When InGa2Al3As6 in P3m1 (+1.5% biaxial strain in the (0001) plane) is calculated with hybrid DFT (HSE06), the calculated band gap is 1.2 eV.

When cubic Rb2TlRhF6 in Fm-3m is calculated with B1WC, the calculated band gap is 4.0 eV.

When BaCuSn3 in I4mm (+0.5% biaxial strain in the (100) plane) is calculated with r²SCAN+SOC, the calculated band gap is 0.0 eV.

We ran B3LYP on cubic GaAl3N4 in P-43m (-1.5% biaxial strain in the (111) plane) and found that its calculated band gap is 5.2 eV. In experiments on Al0.75Ga0.25N (alloy, wurtzite, P63mc), the band gap is 5.25 eV (film, 300 K, deep-UV photoluminescence).

When orthorhombic BaPb3S4 in Cmmm (-0.8% uniaxial strain along [010]) is calculated with DSH, the calculated band gap is 1.4 eV.

When monoclinic InB3As2SbP in Pm is calculated with DFT (r2SCAN), the calculated band gap is 0.0 eV.

When tetragonal HfSnO4 in I41/amd is calculated with DFT (LDA), the calculated band gap is 2.5 eV.

We ran AM05 on trigonal Pd3AgCu2 in P-3m1 (+3.6% shear strain between [11-20] and [0001]) and found that its calculated band gap is 0.0 eV.

When TaIrCu in Imm2 is calculated with hybrid DFT (HSE06), the calculated band gap is 0.0 eV.

We ran mBEEF on tetragonal yttrium oxyselenide (Y2O2Se) in I4/mmm and found that its calculated band gap is 2.7 eV.

We ran mBEEF on monoclinic IrSnTe4 in C2/m (+1.5% uniaxial strain along [001]) and found that its calculated band gap is 0.0 eV.

We ran DFT (PBEsol) on ZrNbWPd in Immm (-1% uniaxial strain along [010]) and found that its calculated band gap is 0.0 eV.

We ran DFT (PBEsol) on orthorhombic BaCdO2 in Pnma and found that its calculated band gap is 1.0 eV.

When cubic ZrNiCuAl in F-43m is calculated with MS2, the calculated band gap is 0.0 eV.

We ran HSEsol on alpha-germanium(II) telluride in R3m (+1.8% shear strain between [11-20] and [1-100]) and found that its calculated band gap is 0.6 eV. As measured, unstrained GeTe (distorted rock salt, R3m) has a band gap of 0.6 eV.

When orthorhombic scandium orthovanadate (ScVO4) in Cmcm is calculated with DFT (r2SCAN), the calculated band gap is 3.4 eV. When ScVO4 (I41/amd) is measured, the optical gap is 3.49 eV (77 K, lowest band of the luminescence excitation spectrum).